Crystal & Symmetry & System & measured & Method & Remark & Average volume per atom [A^3/atom] \\
\hline
Ba2HfTiO6 & Pmm2, No. 25 & - & - & DFT-LDA & - & 13 \\
Ag2S & Cmcm, No. 63 & input geometry: Cmc2_1, No. 36 & Ag2S (P21/c): volume 18.93 Å³/atom (diffraction) & MACE-MPA-0+D3(BJ) (machine-learned potential) & doubtful: it relaxed to a cell whose proportions differ from the given one's by over 8% & 19 \\
SnWO5 & I4mm, No. 107 & 1.5 GPa & - & PET-OMAD-S (machine-learned potential) & - & 18 \\
MnMoGe2 & P21, No. 4 & - & - & MACE-MPA-0 (machine-learned potential) & - & 15 \\
Mg2SSe & P3m1, No. 156 & +2% [0001] uniaxial strain & - & SevenNet-l3i5+D3(BJ) (machine-learned potential) & - & 24 \\
Nb2MoN3 & P-6m2, No. 187 & +3% [1-100] uniaxial strain & - & MACE-MPA-0 (machine-learned potential) & - & 11 \\
Ca2AuAs & Fm-3m, No. 225 & - & - & DFT (r2SCAN) & - & 24 \\
MnFe3Ge8 & C222 & -1% uniaxial strain along [010] & - & PET-OMat-S (machine-learned potential) & - & 15 \\
HfMo2N3 & P63/mmc, No. 194 & +2% biaxial strain parallel to (11-20) & - & DFT (r2SCAN) & - & 11 \\
HfTaSi2 & Pmmm, No. 47 & - & - & MACE-MPA-0 (machine-learned potential) & - & 17 \\
Bi2SSeTe & R3m & +0.5% biaxial strain in the (0001) plane & - & PBE+D3(BJ) & - & 29 \\
Al3PAs2 & P3m1 & +1% biaxial strain in the (0001) plane & - & PET-MAD-S 1.6 (machine-learned potential) & - & 22 \\
BaSc2HfO6 & R32, No. 155 & - & - & PBE+U+D3(BJ)-ATM & - & 13 \\
HfSSe & R3m, No. 160 & +1% [1-100] uniaxial strain & - & DFT (PBE) & - & 25 \\
Pd2TeSeS2 & Pc & +1.2% uniaxial strain along [001] & - & DFT (PBEsol) & doubtful: it relaxed to a cell whose proportions differ from the given one's by over 8% & 21 \\
Hf2SSe3 & P-3m1 & P-3m1 order with 25% unlike pairs & - & PBE+D3(BJ) & - & 24 \\
Ta2O5 & Cmmm, No. 65 & +1.5% [010] uniaxial strain & unstrained Ta2O5 (Pmmm): volume 12.73 Å³/atom (diffraction) & SevenNet-0 (machine-learned potential) & - & 14 \\
CuAl & P-6m2, No. 187 & -1.5% [0001] uniaxial strain & unstrained CuAl (C2/m): volume 14.03 Å³/atom (diffraction) & PET-OMAD-S (machine-learned potential) & - & 13 \\
In2Ga2P3As & Pmm2, No. 25 & - & - & DFT (PBEsol) & - & 23 \\
CaTiCo10 & P6/mmm, No. 191 & - & - & DFT (PBE) & doubtful & 13 \\
Nd5Fe6Bi18 & F-43m, No. 216 & - & - & DFT (PBE) & - & 27 \\
GaAlAsSb & I212121, No. 24 & - & - & DFT-LDA & - & 25 \\
ZrSnSi2O8 & Immm, No. 71 & -1.5% biaxial strain parallel to (001) & - & DFT (PBEsol) & - & 10 \\
In5GaSbAs5 & P3m1, No. 156 & - & - & DFT (PBEsol) & - & 28 \\
V2NbMoO8 & Pm, No. 6 & - & - & DFT (PBE) & - & 11 \\
TaNbO5 & Cmcm, No. 63 & - & - & DFT (PBE) & - & 19 \\
LaYAl2O6 & R32 & - & - & DFT-LDA & - & 10 \\
Nb2Se3Te & P-6m2, No. 187 & P3m1 ordering, 15% unlike pairs & - & PBE+D3(BJ) & - & 21 \\
RuNi3Si4 & Pm, No. 6 & +1% biaxial strain parallel to (001) & - & DFT (PBE) & - & 13 \\
WSSe & Cm, No. 8 & -0.8% biaxial strain parallel to (100) & - & PBE+D3(BJ) & - & 18 \\
GdAgGe & P-62m, No. 189 & +1.6% biaxial strain parallel to (0001) & unstrained GdAgGe (P-62m): volume 20.92 Å³/atom (diffraction) & DFT (PBEsol) & - & 21 \\
Fe2Co3Ni3 & Pmmm, No. 47 & +2.4% [100] uniaxial strain & - & MEAM (force field) & - & 11 \\